Computed values

DFT (LDA) gives Sc2InGaO6 (space group P-3m1) a formation energy per atom of -2.82 eV per atom.
DFT (LDA) predicts that CaZnGeAs2 (space group P-6m2) has a density of states within about 0.2 eV of the Fermi energy of 0.071 states/eV per atom.
rev-vdW-DF2 predicts that trigonal SbTe$_2$ (space group P$\bar{3}$m1, No. 164) (on the lattice of NiTe2) has a density of states within about 0.2 eV of the Fermi energy of 0.465 states/eV per atom and an average electron speed at the Fermi level of 11.52 10⁵ m/s.
DFT (PBE) predicts that rhombohedral SnPbSi$_6$ (space group R3m, No. 160) has a ρ of 4.221 g cm⁻³, an average nearest-neighbor distance ⟨d$_{NN}$⟩ of 2.468 Å, an a-axis lattice constant of 8.222 Å, a c of 9.967 Å and a mean Pb-site bond distance (CN = 4) of 2.657 Å.
HSE03 gives a freestanding sheet of BiAsSe$_2$Te (+2% biaxial strain in its plane) (remark: doubtful) a CBM depth below vacuum of 5.23 eV.
DFT (PBE) predicts that tetragonal HfTi$_2$N$_3$ (space group I4/mmm, No. 139) (+2.25% biaxial strain in the (001) plane, other dimensions held) has an average nearest-neighbor distance ⟨d$_{NN}$⟩ of 2.116 Å, a shortest bond length from Hf to its first coordination sphere of 2.207 Å and a distance from hafnium to the furthest atom in its first coordination sphere of 2.235 Å.
PET-OMat-S (machine-learned potential) predicts that orthorhombic HfTi$_3$Si$_4$ (space group Pmmm, No. 47) (at 5 GPa) has an average volume per atom of 14.8 Å^3/atom.
DFT (PBEsol) gives tetragonal NbNO (space group I4$_1$md, No. 109) (-1.5% biaxial strain in the (001) plane) a calculated E$_g$^dir of 1.465 eV. When NbNO (P21/c) is measured, the band gap is 2.1 eV (film).
TPSS gives ScGa2AlN4 (space group P4mm) a calculated E$_g$^dir of 0.945 eV.
r2SCAN+rVV10 gives trigonal Ga$_2$AlN$_3$ (space group P$\bar{3}$m1, No. 164) (at 8 GPa) a calculated E$_g$^dir of 3.523 eV. When Ga2AlN3 (alloy, P63mc) is measured, the band gap is 4.09 eV (film, photoluminescence peak).
DFT (PBE) predicts that tetragonal LaYGa$_2$O$_6$ (space group P4/mmm, No. 123) has a B$_0$ of 179 GPa.
non-SCC DFTB (tight binding) predicts that hexagonal silicon(IV) oxide (space group P6$_2$22, No. 180) (+0.5% biaxial strain in the (0001) plane) has an average volume per atom of 13.1 Å^3/atom. Experimentally, unstrained SiO2 (P6222) has a volume of 13.23 Å³/atom (diffraction).
PBE+D3(BJ) gives trigonal GeSSe (space group P3m1, No. 156) (on the lattice of SnSSe) an average nearest-neighbor distance ⟨d$_{NN}$⟩ of 2.566 Å and a mean Ge-site bond distance (CN = 6) of 2.577 Å.
PBE+D3 gives a sheet of As2Se3 a calculated energy gap of 1.37 eV.
DFT (r2SCAN) gives defect chalcopyrite HgGa2Se4 (space group I-4) (-3% biaxial strain in the (110) plane) a harmonic average of the effective mass of holes over crystal directions of 0.279 mₑ, an E(ε) − E(0) of 12.16 meV atom⁻¹ and a mean biaxial stress (tension positive) of -2.462 GPa.
HSE06@PBE predicts that CuAu-I AlInAs$_2$ (-1.2% biaxial strain in the (001) plane) has a calculated energy gap of 1.43 eV.
DFT (PBEsol) predicts that In2GaAlSe6 (space group R3) (+2.25% uniaxial strain along [0001]) has a mean lateral strain ε$_{lat}$ of -0.544 %.
PBE+D3(BJ) predicts that monoclinic HfPtS$_2$Se$_2$ (space group C2/m, No. 12) has an a-axis lattice constant of 12.41 Å, a unit-cell parameter b of 3.659 Å, a c of 5.998 Å, a ρ of 7.843 g cm⁻³, an average nearest-neighbor distance ⟨d$_{NN}$⟩ of 2.485 Å and a ∠(a, c) of the conventional cell of 112.1 degrees.
DFT (PBEsol) gives hexagonal LaOs$_3$Pb$_2$ (space group P6/mmm, No. 191) (at 3 GPa) an a-axis lattice constant of 5.691 Å, a c of 4.320 Å, a ρ of 15.40 g cm⁻³, an average nearest-neighbor distance ⟨d$_{NN}$⟩ of 2.809 Å and a mean Os-site bond distance (CN = 8) of 2.780 Å.
hybrid DFT (HSE06) predicts that orthorhombic hafnium titanate (space group Pmc2$_1$, No. 26) (+1.5% biaxial strain in the (100) plane) has a calculated E$_g$^dir of 4.631 eV.
PET-OMAD-S (machine-learned potential) predicts that W3MoSi8 (space group P2/m) has a formation energy per atom of -0.48 eV per atom.
DFT (LDA) predicts that orthorhombic TiRuO$_4$ (space group Cmmm, No. 65) has a density of states within about 0.2 eV of the Fermi energy of 0.625 states/eV per atom, a spin polarization near the Fermi level of -34.08 % and a maximum atom-resolved spin moment of 0.629 μ_B.
DFT (PBE) predicts that monoclinic LuScSi$_2$O$_7$ (space group C2, No. 5) (+1.6% biaxial strain in the (010) plane, other dimensions held) has a calculated energy gap of 4.45 eV.
DFT (PBE) predicts that tetragonal Mn$_2$PtPd (space group P4/mmm, No. 123) (remark: not the ground state; doubtful) has a formation energy per atom of -0.27 eV per atom.
DFT (PBE) gives orthorhombic RuCuAl$_2$ (space group Cmme, No. 67) (+4.5% shear strain between [010] and [001]) a density of states within about 0.2 eV of the Fermi energy of 0.489 states/eV per atom, an E(ε) − E(0) of 6.817 meV atom⁻¹ and a shearing stress (τ) of 3.566 GPa.
r2SCAN+D3(BJ)-ATM gives rhombohedral SbInSe$_2$Te (space group R3m, No. 160) (remark: doubtful: the gap is so narrow that the bands may be inverted) an electron effective mass m* of 0.21 mₑ.
SCAN predicts that CrI2 (space group P21) has a magnetization M of 0.00 μ_B/atom.
SevenNet-0 (machine-learned potential) gives Ta3VS10 (space group P4mm) (at 2 GPa) an average volume per atom of 32.1 Å^3/atom.
CHGNet 0.3.0+D3(BJ) (machine-learned potential) predicts that orthorhombic boron thiophosphate (space group I222, No. 23) (+2.4% biaxial strain in the (001) plane) (remark: doubtful: it relaxed to a cell whose proportions differ from the given one's by over 8%) has a wavenumber of the lowest-lying optical phonon at the Brillouin zone centre (negative if imaginary) of 51.30 cm⁻¹.
MACE-MPA-0 (machine-learned potential) predicts that rhombohedral SnPbGe$_2$ (space group R3m, No. 160) has an average volume per atom of 30.3 Å^3/atom.
MS2 gives wurtzite AlSb (space group P63mc) a formation energy per atom of -0.23 eV per atom. In the lab, AlSb (cubic, F-43m) shows a formation enthalpy of -50.2 kJ/mol (298 K).
DFT (PBEsol) gives Ge3Si2 (space group R-3m) (+1.2% biaxial strain in the (0001) plane) an electron effective mass m* of 0.28 mₑ.